DFT results

compound; space group; system; theory; remark; result; experiment
Ga2Al4P3Sb3; P-4m2; -; DFT (r2SCAN); -; cell volume per atom 24.6 Å^3/atom; -
Mg2CdAs2O8; P-1; -; PET-OMat-S (machine-learned potential); -; lowest ω_opt(Γ) (< 0 if imaginary) -44.16 1/cm; -
Co5Al4; I4/mmm; -; DFT-PBEsol; -; "unit-cell parameter a 7.591 Å; lattice parameter c 3.677 Å; mass per unit volume 6.310 g/cm3; mean NN distance 2.373 Å; d_min(Al–first shell) 2.304 Å; longest center-to-vertex distance in the Al coordination polyhedron 2.554 Å"; -
Hg2MgTe3; I4/mmm; -; DFT (r2SCAN); -; ΔH_f -0.35 eV/atom; -
rock-salt YSe; Fm-3m; -; DFT-PBEsol; -; bulk modulus B_0 88 GPa; bulk modulus 82 GPa (powder, high-pressure energy-dispersive XRD)
BaYAlO4; I4mm; same cell size and shape as BaLaAlO4; LDA+U+SOC; -; calculated minimum direct band gap 3.366 eV; -
La2InTe; R-3m; -; DFT-PBEsol; -; "density of states N(E) averaged over approximately E_F ± 0.2 eV 0.601 states/eV per atom; Fermi-surface average of v_F 3.853 10⁵ m/s; modulus of rigidity (Hill average) 20.89 GPa; Young's modulus (Voigt–Reuss–Hill average) 55.28 GPa; C11 78.15 GPa; C12 26.59 GPa"; -
Mg4IrPtAl2; P-6m2; (0001) plane strained biaxially by +2%; DFT-PBEsol; -; cell volume per atom 17.8 Å^3/atom; -
AgCdPS4; I-4; -; DFT (LDA); -; "hole effective mass (harmonic mean over directions) 0.745 m_e; modulus of rigidity (Hill average) 13.39 GPa; Young's modulus (Voigt–Reuss–Hill average) 36.32 GPa; C11 54.40 GPa; C12 27.77 GPa"; -
Ga7As3Sb4; R3; -; PET-MAD-S 1.6 (machine-learned potential); -; "modulus of rigidity (Hill average) 34.69 GPa; Young's modulus (Voigt–Reuss–Hill average) 85.95 GPa; C11 106.9 GPa; C12 31.63 GPa; C13 25.23 GPa; C33 115.5 GPa"; -
TiPd3; Pmmn; -; SOGGA; -; calculated band gap 0.00 eV; -
C12H8Br2CuN4; P-1; -; MS-B86bl; -; largest local spin magnetic moment μ_spin 0.546 Bohr magnetons; -
Li2BaCrO4; I-42m; 90° spiral magnetic order; DFT-PBEsol; -; magnetization M 0.00 Bohr magnetons per atom; -
Ti2SiWC4; P3m1; -; OFR2; doubtful: it includes the strain energy of another functional's geometry; ΔH_f -0.06 eV/atom; -
Ga5Al3TeSe7; P3m1; -; PBEsol+D3(BJ); -; calculated minimum direct band gap 0.508 eV; -
Zr5TaGe4; P4/m; (001) plane strained biaxially by -2%; rVV10; doubtful: the k-mesh, or the interpolation on it, may be too coarse; density of states N(E) averaged over approximately E_F ± 0.2 eV 0.670 states/eV per atom; -
NbMoTe4; P-3m1; +2% biaxial strain in the (0001) plane; r2SCAN+rVV10; -; "unit-cell parameter a 3.689 Å; lattice parameter c 27.72 Å; mass per unit volume 7.108 g/cm3; mean NN distance 2.777 Å; d_min(Te–first shell) 2.753 Å; longest center-to-vertex distance in the Te coordination polyhedron 2.802 Å"; -
GeS2; P3_121; -; DFT-PBEsol; -; Debye temperature Θ_D from the average sound velocity 204.8 K; GeS2 (amorphous): Debye temperature 170 K (low-temperature limit)
HfRhP; Pnma; -; DFT (LDA); -; calculated band gap 0.00 eV; -
SrMgYTaO6; F-43m; same cell size and shape as BaMgYTaO6; DFT (r2SCAN); -; hole effective mass (harmonic mean over directions) 1.159 m_e; -
Mn4NiC2As; P-6m2; -0.8% biaxial strain in the (11-20) plane; DFT (r2SCAN); doubtful; cell volume per atom 11.0 Å^3/atom; -
Ba2MnMoO6; I4/m; same cell size and shape as Sr2MnMoO6; MS0; doubtful; "density of states N(E) averaged over approximately E_F ± 0.2 eV 0.229 states/eV per atom; degree of spin polarisation around E_F -99.98 %; largest local spin magnetic moment μ_spin 1.946 Bohr magnetons"; Ba2MnMoO6 (Fm-3m): ordered moment 3.87 μB (for Mn, in a non-collinear model, at 1.5 K, by neutron diffraction, on a powder)
B5AlN4P2; R3; -; mTASK; -; "onset energy of strong light absorption (abs. coeff. 10/μm) 4.370 eV; reflectance at 589 nm 18.49 %; 589 nm refractive index 2.509; Im(ñ) at 589 nm 0.000; 193 nm refractive index 3.244; Im(ñ) at 193 nm 1.266"; -
PdCoFe4; P4/mmm; -; PBEsol+DMFT; -; "maximum long-time d-shell magnetic moment in the paramagnetic phase 2.306 Bohr magnetons; largest instantaneous d-shell magnetic moment 2.630 Bohr magnetons"; -
Ga2AsSb; Amm2; -; hybrid DFT (HSE06); -; calculated band gap 0.39 eV; GaAs0.5Sb0.5 (alloy, F-43m): band gap 0.81 eV
Cu2ScIn5P4S4; I-42m; -; DFT-PBEsol; -; electron band mass 0.16 m_e; -
PdGeS; Pca2_1; (010) plane strained biaxially by -0.75%; hybrid DFT (HSE06); -; "calculated minimum direct band gap 1.070 eV; median ħω of optical transitions 3.122 eV; strain-induced change in total energy 1.757 meV/atom; mean in-plane stress σ_∥ (positive = tensile) -2.138 GPa"; -
Mg4CdHgS6; P1; on the lattice of Mg4CdHgSe6; BLYP+D3; -; electron band mass 0.22 m_e; -
Au2Ga2Se3S; Fmm2; -; hybrid DFT (HSE06); -; calculated minimum direct band gap 1.736 eV; -
Sn2Zn5S7; R3m; -; PET-OMAD-S (machine-learned potential); without LO-TO splitting; ω_max(Γ) 348 1/cm; -
BaBi4O6Br2; I4/mmm; -; DFT-PBEsol; -; density of states N(E) averaged over approximately E_F ± 0.4 eV 0.177 states/eV per atom; -
CdI2-type HfSe2; -; -; DFT (LDA); -; cell volume per atom 23.1 Å^3/atom; -